Calculated properties

Compound & Symmetry & System & Theory & Remark & Result & observed \\
\hline
Hf4CN2 & I-4m2 & - & PET-OMat-S (machine-learned potential) & - & lowest zone-center optical phonon frequency (negative if imaginary) 129.0 cm⁻¹ & - \\
ZrTiO4 (zirconium titanate) & Pnc2 & - & SevenNet-0 (machine-learned potential) & - & atomic volume 11.8 Å³/atom & - \\
Fe3Pd & P-6m2 & - & GGA-PBEsol & doubtful & net magnetic moment μ 0.73 Bohr magnetons per atom & - \\
double perovskite Ba2CoMoO6 & - & - & SevenNet-l3i5 (machine-learned potential) & - & atomic volume 13.8 Å³/atom & volume 13.22 Å³/atom (diffraction) \\
Sn3Ge5 & Pmm2 & - & LAK & - & DOS within ~0.2 eV of E_F 0.028 states/eV per atom & - \\
Sn2Ge2SSe3 & Pm & - & DFT-LDA & doubtful: it includes the strain energy of another functional's geometry & formation energy per atom -0.33 eV/atom & - \\
LiCu2F5 & Cmcm & +2.4% strain applied along the [001] axis & GGA-PBEsol & - & unit-cell edge length a 3.805 Å; cell length b 10.24 Å; length of lattice vector c 9.956 Å; mass density 3.920 g/cm^3; ⟨d_NN⟩ 1.919 Å; minimum distance from F to its nearest neighbors 1.891 Å & - \\
HfSnSe4 & I-4 & - & GGA-PBE & - & theoretical band gap E_g 0.94 eV & - \\
AuScO2 & P63/mmc & +1.5% biaxial strain in the (0001) plane & HSE & doubtful: the step to a band edge, which was taken from another method's bands, may not hold here & theoretical lowest direct bandgap 3.246 eV & - \\
In6P5As & C222 & biaxial ε_∥ = +3%, (001) plane & HSE06@PBE & - & theoretical lowest direct bandgap 0.814 eV & - \\
TiSn3S8 & R-3m & biaxial ε_∥ = +1.5%, (0001) plane & GGA-PBEsol & - & energy relative to the unstrained structure 2.439 meV per atom; mean in-plane normal stress in the tension-positive convention 1.218 GPa & - \\
CrZn3As2Cl2 & Cmm2 & [010]–[001] shear strain: +4.5% & GGA-PBEsol & - & net magnetic moment μ 0.49 Bohr magnetons per atom & - \\